Simulation summary

According to LDA, a (10-10)-oriented AgPd₂AuSn₂ surface (P-3m1) (film thickness 12.1 Å) (remark: doubtful: the cells may differ in a second way, such as a distortion that only some of them made, so their differences needn't come from the stated change) has an electronic density of states near the Fermi level (within about 0.2 eV) of 0.393 states/eV per atom.
At the PBEsol+U level, KRbMn2F6 (Fm-3m) (remark: not the ground state) shows a highest spin moment of any atom of 4.528 μ_B.
According to PBE, a neutral missing oxygen atom (site 5 of 6) in Ba₂SrTi₃O₉ (P4mm) (30-atom cell, chemical potentials of the pure elements) has a formation enthalpy of 5.48 eV.
At the PBE level, a (10-10)-oriented w-boron nitride surface (P6₃mc) (film thickness 4.4 Å) shows an EA of 1.11 eV. In experiments on BN (cubic, F-43m), the electron affinity is -0.3 eV.
According to PBEsol, the (110) surface of SrZn2Ag (P4/mmm) (9.7 Å film) has an avg. NN distance rNN of 2.789 Å, a slab thickness between the outermost nuclei of 8.279 Å and a smallest interatomic separation of 2.513 Å.
At the LDA level, Ge₅C₃ (P-43m) shows a volume per atom of 14.3 Å^3/atom.
According to PBEsol, a substitutional phosphorus impurity at the sulfur site (next to 1 Cd and 3 Hg) in CdHgSTe (P3m1) (on 1 of 8 sublattice sites) has an a of 4.347 Å, a length of lattice vector c of 14.39 Å, a mean distance between the dopant and its 4 nearest neighbours of 2.458 Å and a relative change in mean atomic volume of -0.462 %.
At the MACE-MPA-0 (machine-learned potential) level, NiAl (R-3m) shows a volume per atom of 12.5 Å^3/atom. In the lab, NiAl (Pm-3m) shows a volume of 11.96 Å³/atom (diffraction).
At the r2SCAN level, a (110)-oriented rock salt barium selenide surface (film thickness 18.9 Å) shows an EA of 2.05 eV. In experiments on BaSe (cubic, Fm-3m), the electron affinity is 0.95 eV (298 K).
According to PBE+D3, Hg₂SiO₄ (Fddd) (remark: doubtful: it includes the strain energy of another functional's geometry) has a ΔEf of -1.38 eV/atom.
According to PBE0@PBE, a (100)-oriented ordered Sn₀.₅Ge₀.₅O₂ surface (P-42₁m) (film thickness 4.6 Å) has a computed energy band gap of 5.03 eV.
According to PBE, a (100)-oriented TaReSi₄ surface (C2/m) (film thickness 11.9 Å) has a computed energy band gap of 0.00 eV.
According to PBEsol, a (11-20)-oriented RuIr surface (P-6m2) (film thickness 4.1 Å) has a surface formation energy of 3.58 J/m².
According to optB86b-vdW, a 2D form of Al₃In₂GaSe₆ (remark: doubtful: it includes the strain energy of another functional's geometry) has a ΔEf of -0.57 eV/atom.
According to PBEsol, ordered Mg₀.₅Zn₀.₅O (R-3m) has a computed largest energy gap near the Fermi level of 2.595 eV and a computed energy of the lowest unoccupied state relative to the highest occupied state of 2.595 eV. Measurements on Mg0.5Zn0.5O (alloy) find a band gap of 4.5 eV (film, metastable solid solution).
According to rev-vdW-DF2, ZrSSe (P3m1) has a volume per atom of 23.9 Å^3/atom.
At the PBEsol level, a neutral missing molybdenum atom (site 1 of 2) in delta-molybdenum mononitride (P6₃mc) (32-atom supercell) shows an average outward movement of the atoms coordinating the defect site of -0.002 Å and a maximum host-atom displacement of 0.129 Å.
At the PBEsol level, MgCdCaO3 (C2/m) shows a CBM effective mass of 0.32 m_0.
According to PBE, the (10-10) surface of Cd6S3TeSe2 (P31m) (19.5 Å film) has an avg. NN distance rNN of 2.587 Å, a slab thickness between the outermost nuclei of 18.00 Å and a smallest interatomic separation of 2.465 Å.
According to PBE, a (110)-oriented titanium disulfide surface (I-42d) (film thickness 7.6 Å) (remark: doubtful: the cells may differ in a second way, such as a distortion that only some of them made, so their differences needn't come from the stated change) has an EA of 5.60 eV.
At the PBE level, a (110)-oriented bcc indium surface (film thickness 21.5 Å) shows a surface formation energy of 0.30 J/m². When In (I4/mmm) is measured, the mean surface energy is 0.63 J/m² (generally measured just below the melting point).
At the PBE0@PBE level, ordered Cd₀.₅Zn₀.₅Se (Cm) shows a computed energy band gap of 2.48 eV. As measured, Cd0.5Zn0.5Se (alloy, F-43m) has a band gap of 2.1 eV (experimental value quoted from Adachi's 2009 compilation).
According to r2SCAN, a (110)-oriented pyrite-type cobalt ditelluride surface (film thickness 6.7 Å) has a computed energy band gap of 0.00 eV. Measurements on bulk CoTe2 (Pnnm) find a band gap of 0 eV (a metal, no gap).
According to SevenNet-l3i5 (machine-learned potential), a substitutional gallium impurity at the silicon site in 2H-silicon carbide (-0.75% biaxial strain in the (0001) plane, 1/18 doping) has a substitutional energy of 1.67 eV.